DFT results

DFT-PBEsol run on colquiriite-type LiCaCrF6, ISPIN = 1 finished: lattice constant a = 5.072 Å, lattice constant c = 9.769 Å, density = 3.251 g/cm³, mean distance to the nearest neighbour = 1.953 Å; vs lab value: LiCaCrF6 (LiCaAlF6 type, P-31c): a = 5.095, c = 9.72 Å
rev-vdW-DF2 run on Pb3P2As4Cl4 (P3m1), at 2 GPa finished: lattice constant a = 6.284 Å, lattice constant c = 9.387 Å, density = 5.820 g/cm³, mean distance to the nearest neighbour = 2.407 Å, shortest distance from Cl to its first shell of neighbours = 2.137 Å, longest distance from Cl to its first shell of neighbours = 2.598 Å
DFT-PBE run on InBi (P4/nmm), (001) plane strained biaxially by +1% finished: lattice constant a = 5.020 Å, lattice constant c = 4.947 Å, density = 8.625 g/cm³, mean distance to the nearest neighbour = 3.176 Å, shortest distance from In to its first shell of neighbours = 3.176 Å, longest distance from In to its first shell of neighbours = 3.913 Å; vs lab value: unstrained InBi (tetragonal PbO (B10) type, P4/nmm): a = 5.015 Å (X-ray diffraction)
PBE+U run on Na2CoS2O6 (C2/m) finished: lattice constant a = 9.144 Å, lattice constant b = 5.256 Å, lattice constant c = 6.421 Å, β of the conventional cell = 117.7 °
DFT-PBEsol run on HfZrGeSiO8 (I-4) finished: lattice constant a = 4.795 Å, lattice constant c = 10.48 Å, density = 6.872 g/cm³, mean distance to the nearest neighbour = 1.788 Å
DFT-PBEsol run on La4HfZr2O12 (R-3), -1% uniaxial strain along [11-20] finished: lattice constant a = 5.793 Å, lattice constant c = 26.44 Å, density = 7.235 g/cm³, mean distance to the nearest neighbour = 2.126 Å, shortest distance from O to its first shell of neighbours = 2.038 Å, longest distance from O to its first shell of neighbours = 2.422 Å
DFT-PBEsol run on Nb3Mo3PtAl (Pmm2), uniaxial strain ε = -1% along [100] finished: lattice constant a = 4.980 Å, lattice constant b = 5.059 Å, lattice constant c = 5.027 Å, density = 10.34 g/cm³, mean distance to the nearest neighbour = 2.572 Å, shortest distance from Mo to its first shell of neighbours = 2.475 Å
DFT-PBE run on Cu2MnGeS4 (Pmn21) finished: lattice constant a = 7.612 Å, lattice constant b = 6.516 Å, lattice constant c = 6.254 Å, density = 4.099 g/cm³, mean distance to the nearest neighbour = 2.297 Å, shortest distance from Cu to its first shell of neighbours = 2.302 Å; vs lab value: a = 7.635, b = 6.527, c = 6.244 Å (single crystal, 293 K, single-crystal X-ray diffraction, on the paper's own axes), density = 4.087 g/cm³ (orthorhombic, X-ray density)
DFT-PBEsol run on InGaAsP (Cm), -3% biaxial strain in the (010) plane finished: lattice constant a = 13.15 Å, lattice constant b = 4.168 Å, lattice constant c = 6.848 Å, density = 5.217 g/cm³, mean distance to the nearest neighbour = 2.400 Å, shortest distance from Ga to its first shell of neighbours = 2.316 Å
DFT-PBEsol run on Mo5Ge3 (I4/mcm) finished: lattice constant a = 9.799 Å, lattice constant c = 4.940 Å, density = 9.770 g/cm³, mean distance to the nearest neighbour = 2.545 Å; vs lab value: a = 9.837, c = 4.973 Å (W5Si3 type)
DFT-r2SCAN run on tetragonal BaTiO3, (110) plane strained biaxially by +1.6% finished: lattice constant a = 3.999 Å, density = 5.841 g/cm³, mean distance to the nearest neighbour = 2.093 Å, strain normal to the (110) plane = -0.757 %; vs lab value: unstrained BaTiO3 (P4mm): density = 5.9 g/cm³; unstrained BaTiO3 (tetragonal perovskite (E2_1), P4mm): a = 4, c = 4.03 Å
DFT-PBE run on InGaAl2P4 (Cm) finished: lattice constant a = 13.18 Å, lattice constant b = 3.968 Å, lattice constant c = 6.878 Å, density = 3.399 g/cm³, mean distance to the nearest neighbour = 2.398 Å, β of the conventional cell = 100.0 °